Calculated properties

B1 HfC
functional: LAK
density of states within about 0.2 eV of the Fermi level: 0.108 states/eV per atom
shear modulus (Hill average): 198.7 GPa
Young's modulus (Hill average): 471.3 GPa
elastic constant C11: 527.5 GPa
elastic constant C12: 111.1 GPa
elastic constant C44: 192.7 GPa
experimental value: shear modulus = 186 GPa (average shear modulus), Young's modulus = 424 GPa (rock salt), C11 = 500 GPa (B1 NaCl, 298 K), C12 = 114 GPa (B1 NaCl, 298 K), C44 = 180 GPa

trigonal HfTi2N3 (P-3m1), (11-20)-plane biaxial strain: +0.8%
functional: optB88-vdW
density of states within about 0.2 eV of the Fermi level: 0.360 states/eV per atom

Cu, (110)-plane biaxial strain: +3%
functional: PET-OMAD-S (machine-learned potential)
volume: 12 Å³ per atom
experimental value: unstrained Cu (Fm-3m): volume = 11.58 Å³/atom (diffraction)

hexagonal MoSSe (P-6m2), +3% biaxial (0001) strain at constant perpendicular cell length
functional: PBE+D3(BJ)
mean distance to the nearest neighbour: 2.487 Å
shortest distance from Se to its first shell of neighbours: 2.535 Å
longest distance from Se to its first shell of neighbours: 2.535 Å